First-principles data

ordered Hf₀.₂₅Ti₀.₇₅Si (Pmc2₁, orthorhombic) was studied in PW91 (remark: doubtful: it includes the strain energy of another functional's geometry), where its energy of formation equals -0.74 eV per atom.

NbVCN (P6̄m2, hexagonal) was studied in PBEsol, where its density equals 6.196 g/cm³, its mean distance to the nearest neighbour equals 2.034 Å, its lattice constant a equals 3.523 Å, its lattice constant c equals 4.236 Å and its mean distance from the V site to its 5 nearest neighbours equals 2.068 Å.

c-HfO₂ was studied in SevenNet-l3i5 (machine-learned potential), where its longitudinal speed of sound in a polycrystal equals 6.119 km/s, its transverse speed of sound in a polycrystal equals 3.223 km/s and its elastic Debye temperature equals 484.0 K. As measured, HfO2 (P21/c) has a Debye temperature of 484 K (polycrystal, from elastic constants, from sonic-resonance elastic moduli).

A sheet of YCl3 (-1.5% biaxial strain in its plane) was studied in HSE06@PBE, where its theoretical smallest direct gap equals 6.645 eV.

super-tetragonal FeBiO₃ was studied in PW91 (remark: not the ground state; doubtful: it includes the strain energy of another functional's geometry), where its energy of formation equals -1.32 eV per atom.

TiMo7 (C2/m) (-1% uniaxial strain along [001]) was studied in rev-vdW-DF2, where its density of states within about 0.2 eV of the Fermi level equals 0.520 states/eV per atom.

Within r2SCAN, AgKBr₂ (P3̄m1, trigonal) (P = 2 GPa) is found to have a lattice constant a of 4.194 Å, a lattice constant c of 7.235 Å, a density of 4.622 g/cm³, a mean distance to the nearest neighbour of 2.954 Å, a shortest distance from K to its first shell of neighbours of 3.178 Å and a longest distance from K to its first shell of neighbours of 3.617 Å.

ordered InAs₀.₅P₀.₅ (P4̄m2, tetragonal) (under uniaxial strain of +1% in the [001] direction) was studied in PET-OMAD-S (machine-learned potential), where its lowest optical phonon at the zone centre (negative if imaginary) equals 59.07 cm⁻¹.

Within PBEsol, rhombohedral TiBaO₃ (R3m, rhombohedral) is found to have an energy relative to the P4mm structure of -1.37 meV/atom.

Co₃Al₅ (Im3̄m, cubic) was studied in PBEsol, where its volume equals 12.2 Å³ per atom.

MgC₂ (I4/mmm, tetragonal) was studied in PBE (remark: without LO-TO splitting), where its top optical phonon equals 1891 cm⁻¹.

Y2GeSiO7 (Pm) (-1% biaxial strain in the (001) plane) was studied in PBE, where its longest distance from Y to its first shell of neighbours equals 2.548 Å and its strain normal to the (001) plane equals 0.734 %.

Within PBEsol, SnCoFeMn (F4̄3m, cubic) (under uniaxial strain of -1.5% in the [110] direction) is found to have a volume of 12.6 Å³ per atom.

Co₃Fe₃Si₂ (R3m, rhombohedral) (biaxially strained by -3% in the (0001) plane) was studied in PBEsol, where its strain normal to the (0001) plane equals 2.168 %.

Within MACE-MPA-0 (machine-learned potential), TaNb2P3 (Immm) (remark: without LO-TO splitting) is found to have a top optical phonon of 331 cm⁻¹.

ordered Ge₀.₉Si₀.₁ (I4̄m2, tetragonal) was studied in GFN1-xTB (tight binding), where its lowest optical phonon at the zone centre (negative if imaginary) equals 50.04 cm⁻¹.

ordered W₀.₇₅Mo₀.₂₅Se₂ (P6̄m2, hexagonal) (biaxially strained by +1% in the (0001) plane) was studied in PBE+D3(BJ), where its theoretical band gap equals 0.79 eV.

Zn3Si2GeN6 (P31m) (+0.8% uniaxial strain along [11-20]) was studied in PET-OMat-S (machine-learned potential), where its volume equals 11.2 Å³ per atom.

Heusler MnFe2Al (Fm-3m) was studied in PBEsol (remark: not the ground state; without LO-TO splitting), where its top optical phonon equals 386 cm⁻¹.

Within MACE-MPA-0 (machine-learned potential), ordered CdS₀.₇₅Te₀.₂₅ (P3m1, trigonal) is found to have an energy of formation of -0.57 eV per atom.

PbSnSe₂ (R3̄m, rhombohedral) (biaxially strained by -2.4% in the (101̄0) plane) was studied in PBEsol, where its energy relative to the unstrained cell equals 8.966 meV/atom and its mean in-plane stress, positive in tension equals -2.203 GPa.

Al2B2N3As (P-6m2) was studied in LDA, where its mean electron mass equals 0.14 electron masses.

Within PBEsol, Be₂CsBO₃F₂ (R32, rhombohedral) is found to have a static permittivity of 5.3.

Within r2SCAN, ordered Sn₀.₇₅Ge₀.₂₅S₀.₁₂₅Se₀.₆₂₅Te₀.₂₅ (Pm, monoclinic) is found to have an energy of formation of -0.32 eV per atom.

Within PBEsol, FeCrB₈ (P2/m, monoclinic) (remark: doubtful) is found to have a density of states within about 0.2 eV of the Fermi level of 0.192 states/eV per atom.

Within PET-OMat-S (machine-learned potential), ZrTiNb4N6 (C2) (at 6 GPa) is found to have a volume of 10.8 Å³ per atom.

Within r2SCAN, FeSi (P6₃/mmc, hexagonal) (starting model isostructural with NiAs) is found to have a density of states within about 0.2 eV of the Fermi level of 0.871 states/eV per atom and a mean Fermi velocity of 3.857 10⁵ m/s.

Within GW (G₀W₀@LDA), AlBe₂N₂Cl (P6̄m2, hexagonal) is found to have a theoretical smallest direct gap of 4.142 eV.

ordered Hf₀.₂₅Zr₀.₂₅Ti₀.₅O₂ (Cm, monoclinic) (under uniaxial strain of -1% in the [010] direction) was studied in PBEsol, where its lowest optical phonon at the zone centre (negative if imaginary) equals 95.57 cm⁻¹, its mean electronic relative permittivity equals 4.892 and its long-wavelength refractive index (mean over directions) equals 2.212.

Within LDA, In2S3 (R-3c) is found to have a volume of 21.7 Å³ per atom. When it is measured, the volume is 21.83 Å³/atom (diffraction).

In₂Al₄As₄BiP (P3m1, trigonal) (P = 3 GPa) was studied in SevenNet-l3i5 (machine-learned potential), where its volume equals 25.3 Å³ per atom.

An atomically thin sheet of CdSe was studied in WC (remark: doubtful), where its ionization potential equals 6.06 eV.